Simulation summary

Q: What does DFT (PBE) give for BaHf(BO3)2 (C2/c, No. 15)?
A: The volume is 12.3 Å³ per atom.
Experiment gives BaHf(BO3)2 (R3c) a volume of 13.00 Å³/atom (295 K, diffraction).

Q: What does DFT (r2SCAN) give for Zr5MnPb3 (P63/mcm, No. 193)?
A: The formation energy is -0.29 eV per atom.

Task: estimate the DFT (r2SCAN) result for TlFeCr2O8 (C2/m, No. 12).
Answer: largest atomic moment 3.84 μB, magnetisation 0.00 T and lead of parallel spins over the best other order -16 meV per magnetic atom

Task: estimate the r²SCAN+U result for Na4MnOF4 (P4/nmm, No. 129).
Answer: formation energy -2.74 eV per atom

Q: What does DFT (r2SCAN) give for YbNiH5 (Immm, No. 71) (remark: the magnetic order is undecided)?
A: The magnetic moment is 0.02 μB per atom.

Q: What does the RPA on formation and cohesion (on PBEsol's orbitals) give for YCo2Si2 (I4/mmm, No. 139) (remark: from ferromagnetic hcp Co)?
A: The formation energy by the RPA is -0.77 eV per atom.

Task: estimate the r²SCAN+U result for Th3UO8 (R-3m, No. 166).
Answer: formation energy -4.13 eV per atom

Q: What does r²SCAN+rVV10 give for Na2Fe2OS2 (I4/mmm, No. 139)?
A: The largest atomic moment is 3.18 μB, the magnetisation is 0.00 T and the lead of parallel spins over the best other order is -29 meV per magnetic atom.

Q: What does hybrid DFT (HSE06) give for Na2SrCdAs2 (Pmc21, No. 26)?
A: The calculated least direct gap is 0.67 eV.

Q: What does r²SCAN+rVV10 give for Ta3As2O10F (C2)?
A: The formation energy is -2.55 eV per atom.

Task: estimate the DFT (r2SCAN) result for TiMnSb (P4/nmm, No. 129).
Answer: formation energy -0.40 eV per atom

Q: What does DFT (r2SCAN) give for LiBe4AlN4 (C2/c, No. 15)?
A: The formation energy is -1.21 eV per atom.